First-principles data

| Formula | Symmetry | System | Method | Remark | Highest phonon wavenumber at q = 0 (without LO–TO splitting) [1/cm] | observed |
|---|---|---|---|---|---|---|
| cubic LuMg3 | Pm-3m, #221 | - | PBEsol | without LO-TO splitting | 228 | - |
| cubic CrRh3 | Pm-3m, #221 | - | SevenNet-0 (machine-learned potential) | without LO-TO splitting | 218 | - |
| rhombohedral PbSeSnTe | R3m, #160 | P = 2 GPa | PBE | without LO-TO splitting | 127 | - |
| rhombohedral Mg2SeTe | R3m, #160 | - | PBEsol | without LO-TO splitting | 297 | - |
| Cu6AlGa | Pmm2 | - | SevenNet-l3i5 (machine-learned potential) | without LO-TO splitting | 286 | - |
| hexagonal boron nitride (BN) | P-6m2, #187 | +3% biaxial (0001) strain at constant perpendicular cell length | rev-vdW-DF2 | without LO-TO splitting | 1187 | unstrained BN (hexagonal, AA' stacking, P63/mmc): highest zone-centre phonon = 1367 cm⁻¹ (infrared spectroscopy) |
| Au3Cu3Sn2 | Amm2 | - | PET-OMat-S (machine-learned potential) | without LO-TO splitting | 172 | - |
| NaTl-type InLi | - | in the LiCd lattice | PET-OMAD-S (machine-learned potential) | without LO-TO splitting | 313 | - |
| tetragonal Br3Cl3Cs2Pb2 | P-4m2, #115 | - | PBEsol | without LO-TO splitting | 213 | - |
| In5Sc3N8 | P222 | - | SevenNet-l3i5 (machine-learned potential) | without LO-TO splitting | 592 | - |
| tetragonal Ce2O8SiSn | I-4m2, #119 | +1% equibiaxial strain in (110) | PBE | without LO-TO splitting | 816 | - |
| ScTiN2 | P4/mmm | - | PET-OMat-S (machine-learned potential) | without LO-TO splitting | 581 | - |
| hexagonal AuPt | P-6m2, #187 | +2.25% equibiaxial strain in (0001) | PBEsol | without LO-TO splitting | 171 | - |
| tetragonal CuO6TeZr | P42nm, #102 | - | SevenNet-0+D3(BJ) (machine-learned potential) | without LO-TO splitting | 734 | - |
| Al2PSb | R3m | -0.5% biaxial strain in the (0001) plane | MACE-MPA-0 (machine-learned potential) | without LO-TO splitting | 411 | - |
| zinc-blende indium antimonide | F-43m, #216 | +2% equibiaxial strain in (111) | PET-OMat-S (machine-learned potential) | without LO-TO splitting | 159 | unstrained InSb (zincblende, F-43m): highest zone-centre phonon = 179.6 cm⁻¹ (300 K, polarized micro-Raman) |
| tetragonal BaO2Sn | P4/nmm, #129 | - | vdW-DF-C09 | without LO-TO splitting | 399 | - |
| rhombohedral STeZn2 | R3m, #160 | -1.6% equibiaxial strain in (0001) | PET-OMAD-S (machine-learned potential) | without LO-TO splitting | 301 | - |
| orthorhombic GaInSeTe | Ima2, #46 | - | PBE | without LO-TO splitting | 244 | - |
| PbZn3Se2Te2 | Pm | - | SevenNet-l3i5 (machine-learned potential) | without LO-TO splitting | 196 | - |
| Sb4SeTe5 | - | 2D slab, under an in-plane biaxial strain of +1% | PET-MAD-S 1.6 (machine-learned potential) | without LO-TO splitting | 182 | - |
| cubic BrF6Rb2Te | Fm-3m, #225 | - | SevenNet-0 (machine-learned potential) | without LO-TO splitting | 417 | - |
| tetragonal zirconia | - | -2.25% [110] uniaxial strain | PBEsol | without LO-TO splitting | 657 | unstrained ZrO2 (tetragonal, P42/nmc): highest zone-centre phonon = 648 cm⁻¹ (powder, Raman spectroscopy) |
| CuAu-type copper indium diselenide | - | P = 1.5 GPa | PBEsol | without LO-TO splitting | 216 | CuInSe2 (I-42d) at ambient pressure: highest zone-centre phonon = 212 cm⁻¹ (unpolarised far-infrared reflectivity) |
| CdGaAlSe4 | I-4 | - | r²SCAN | without LO-TO splitting | 366 | - |
| rhombohedral GaLuO3 | R-3, #148 | - | SevenNet-0 (machine-learned potential) | without LO-TO splitting | 626 | - |
| orthorhombic Ge5Si3 | Pmm2, #25 | +0.75% equibiaxial strain in (100) | Tersoff (force field) | without LO-TO splitting | 485 | - |
| CsBe2BO3F2 | R32 | - | PBEsol | without LO-TO splitting | 1283 | - |
| 1T-titanium diselenide | - | -1% equibiaxial strain in (0001) | rev-vdW-DF2 | without LO-TO splitting | 304 | - |
| tetragonal hafnium germanate (HfGeO4) | P-4m2, #115 | - | SevenNet-0 (machine-learned potential) | without LO-TO splitting | 703 | - |
| 1T-PtSe2 | P-3m1 | - | LDA | without LO-TO splitting | 219 | - |
| MoP | P-6m2 | -0.75% biaxial strain in the (0001) plane | CHGNet 0.3.0 (machine-learned potential) | without LO-TO splitting | 271 | unstrained MoP (P-6m2): highest zone-centre phonon = 409 cm⁻¹ (single crystal, Raman at room temperature) |